Computed values

| Crystal | Space group | System | Functional | Remark | Theoretical band gap [eV] | measured |
|---|---|---|---|---|---|---|
| Pt3Co2 | Cmmm | - | DFT-HSE06 | - | 0.00 | - |
| SrPdO3 | P63/mmc | - | DD-r²SCANH | - | 3.56 | - |
| Co₃CuNi₄ | Cm, No. 8 | (001)-plane biaxial strain: -1.5% | DFT-HSE06 | - | 0.00 | - |
| As₂Sb₂TaZr₃ | P6̄m2, No. 187 | - | DFT-HSE06 | - | 0.00 | - |
| Au₅Co₂Si | Pbam, No. 55 | - | DFT-HSE06 | - | 0.00 | - |
| W5Si3 | I4/mcm | at 12 GPa | DFT-HSE06 | - | 0.00 | W5Si3 (I4/mcm) at ambient pressure: band gap = 0 eV (a metal, no gap) |
| ScAg2O4 | I41/a | -1.5% uniaxial strain along [001] | v2-sregTM | - | 0.00 | - |
| LaLuO3 | P3m1 | +0.8% biaxial strain in the (11-20) plane | DFT-PBEsol | - | 4.03 | LaLuO3 (Pnma): optical gap = 5.6 eV (at an unstated temperature, on a single crystal) |
| Ti4FeCo3 | P4/mmm | - | PBEsol+DMFT | - | 0.00 | - |
| Al₃Mo₂ | I4/mmm, No. 139 | (001)-plane biaxial strain: +2.4%, cell clamped out of plane | HISS | - | 0.00 | - |
| Cu₂Ni₂RhTi | Imm2, No. 44 | - | DFT-r2SCAN | - | 0.00 | - |
| Mn2NiMoO6 | R3 | at 8 GPa | DFT-HSE06 | doubtful | 0.00 | - |
| N₂Sc₃Y | P6₃/mmc, No. 194 | (0001)-plane biaxial strain: +2.4%, cell clamped out of plane | DFT-PBEsol | - | 0.00 | - |
| Al₂PbRb₂Sn | P4mm, No. 99 | shear strain of +2.25% between the [110] and [001] directions | DFT-r2SCAN | - | 0.00 | - |
| FeSe | P63/mmc | - | HSEsol | - | 0.00 | - |
| VMo8 | I4/mmm | +0.8% biaxial strain in the (001) plane | BEEF-vdW | - | 0.00 | - |
| Nb₂Ru₆Ta₃Ti | P4mm, No. 99 | - | DFT-HSE06 | - | 0.00 | - |
| C₂F₆Hg₂O₆S₂ | P1̄, No. 2 | pressure: 3 GPa | DD-RSH-CAM | - | 6.51 | - |
| CoCu₃Mg₄ | P4/mmm, No. 123 | - | DFT-HSE06 | - | 0.00 | - |
| BeTl2GeTe4 | Fmm2 | - | DFT (LDA) | - | 0.00 | - |
| BiInPb₂S₅ | Cmc2₁, No. 36 | lattice parameters set to Ba₂BiInS₅ values | DFT (LDA) | - | 1.26 | - |
| Ir₃MoPt₂ | C2/m, No. 12 | lattice parameters set to MoIr₃Co₂ values | DFT-HSE06 | - | 0.00 | - |
| C₆H₁₂N₂O₈ | P1̄, No. 2 | pressure: 4 GPa | HSE06+D3 | - | 5.68 | - |
| Pb₃SeTe₂ | P3̄m1, No. 164 | - | DFT-HSE06 | - | 1.02 | - |
| In₆O₁₂W | R3̄, No. 148 | lattice parameters set to Tl₆WO₁₂ values | evGW0@PBEsol | - | 2.00 | - |
| YGaI2Cl2 | P-1 | - | DFT-HSE06 | - | 2.49 | - |
| Sc2PAs | R-3m | - | DFT (LDA) | - | 0.00 | - |
| CoFePt₂ | P4/mmm, No. 123 | - | AM05+SOC | - | 0.00 | - |
| C₂H₇N₃O₂ | P1̄, No. 2 | pressure: 4 GPa | HISS | - | 5.44 | - |
| aluminum orthoniobate | P2₁2₁2, No. 18 | (100)-plane biaxial strain: +1%, cell clamped out of plane | DFT-HSE06 | - | 3.78 | - |
| AgBaBiS₃ | P2₁/m, No. 11 | - | DFT-HSE06 | - | 1.94 | - |
| Co₅Fe₄ | I4/mmm, No. 139 | - | DFT-HSE06 | - | 0.00 | - |